Cd4SSe2Te (R3m) | rev-vdW-DF2 | V/N: 30.4 Å^3/atom
ZnMoN<sub>2</sub> (P6<sub>3</sub>/mmc), biaxially strained by -0.75% in the (10-10) plane | PET-MAD-S 1.6+D3(BJ) (machine-learned potential) | V/N: 9.5 Å^3/atom
TiIrBi (F-43m) | hybrid DFT (HSE06) (remark: without LO-TO splitting) | highest-frequency Γ mode without LO–TO splitting: 210 cm-1
Ag<sub>2</sub>Pd<sub>2</sub>SnSb (P4mm) | OFR2 | V/N: 18.5 Å^3/atom
rock-salt MgSe (Fm-3m) | DFT-PBEsol | isotropic average of the lattice thermal conductivity tensor at 300 K: 11.97 W/(m K) | average lattice thermal conductivity of the isotopically pure crystal at 300 K: 12.32 W/(m K)
CaCrOS (Cmc2<sub>1</sub>) | HISS | magnetization M: 0.00 μB per atom
fluorite-type PtIn<sub>2</sub>, +2.25% [110] uniaxial strain | WC | V/N: 22.1 Å^3/atom [lab value: unstrained PtIn2 (Fm-3m): volume 21.48 Å³/atom (diffraction)]
ZrNi<sub>2</sub>P<sub>2</sub> (I4/mmm), biaxially strained by -0.5% in the (100) plane | DFT-PBEsol | V/N: 12.6 Å^3/atom
Na<sub>2</sub>HgSiS<sub>4</sub> (I-42m) | DFT-PBEsol | directionally averaged hole effective mass (harmonic mean): 1.268 m₀ | C<sub>11</sub>: 49.77 GPa | C<sub>12</sub>: 39.69 GPa | C<sub>13</sub>: 29.25 GPa | C<sub>33</sub>: 65.14 GPa
Mg2Cd3SeS4 (Cm) | DFT-PBEsol | ρ: 4.023 g cm⁻³ | average nearest-neighbor distance: 2.488 Å | lattice constant a: 13.63 Å | cell parameter along the b axis: 4.117 Å | c-axis length: 10.04 Å | angle between the a and c axes of the conventional cell: 119.7 degrees
Sc<sub>2</sub>Al<sub>3</sub>AgSe<sub>8</sub> (Imm2) | DFT-PBEsol | bulk modulus K: 68 GPa
Co<sub>4</sub>Ni<sub>2</sub>Al<sub>3</sub>In<sub>3</sub> (I4/mmm) | hybrid DFT (HSE06) | N(E) within ~0.4 eV of E<sub>F</sub>: 0.293 states/eV per atom | spin polarization near the Fermi level: -27.56 % | largest local magnetic moment (spin contribution): 1.570 μB
Cr<sub>3</sub>Si (Pm-3n) | SevenNet-0 (machine-learned potential) | lowest ω<sub>opt</sub>(Γ) (< 0 if imaginary): 111.0 cm-1
MoPt<sub>2</sub>Au (P4/mmm) | AM05 (remark: doubtful: it includes the strain energy of another functional's geometry) | ΔH<sub>f</sub>: -0.24 eV per atom
Cu6MgAl (P-6m2), on the lattice of Cu6ZnAl | DFT-PBEsol | theoretical bandgap energy: 0.00 eV
RhNiHg<sub>2</sub> (P4/mmm) | MACE-MPA-0 (machine-learned potential) (remark: doubtful: it relaxed to a cell whose proportions differ from the given one's by over 8%; without LO-TO splitting) | highest-frequency Γ mode without LO–TO splitting: 166 cm-1
AgAu<sub>5</sub>TaNbS<sub>8</sub> (P-4m2) | DFT-PBEsol | bulk modulus K: 40 GPa
Hf<sub>2</sub>Mo<sub>3</sub>VC<sub>6</sub> (P3m1), in the unit cell of Hf<sub>2</sub>Ta<sub>3</sub>VC<sub>6</sub> | AM05 | theoretical bandgap energy: 0.00 eV
L12-ordered CrPt<sub>3</sub>, biaxially strained by -0.75% in the (001) plane | DFT (LDA) (remark: doubtful) | average band velocity magnitude at E<sub>F</sub>: 3.054 10⁵ m/s
Te<sub>2</sub>Se (P6<sub>3</sub>mc), +2% [1-100] uniaxial strain | HSE06+D3 | theoretical direct band gap: 0.833 eV | energy difference ΔE with respect to the unstrained lattice: 2.183 meV per atom | uniaxial tensile stress (negative in compression): 1.116 GPa
LiTaO<sub>2</sub> (P6<sub>3</sub>/mmc) | MACE-MPA-0 (machine-learned potential) (remark: without LO-TO splitting) | highest-frequency Γ mode without LO–TO splitting: 574 cm-1
InGa2N3 (I-4m2), +1.5% uniaxial strain along [001] | DD-RSH-CAM (remark: doubtful: the k-mesh, or the interpolation on it, may be too coarse) | theoretical bandgap energy: 1.75 eV
CdZn<sub>3</sub>Se<sub>3</sub>Te (P3m1) | DFT-PBEsol | bulk modulus K: 56 GPa
B<sub>5</sub>P<sub>3</sub>AsSb (R3m) | DFT (r2SCAN) | directionally averaged hole effective mass (harmonic mean): 0.318 m₀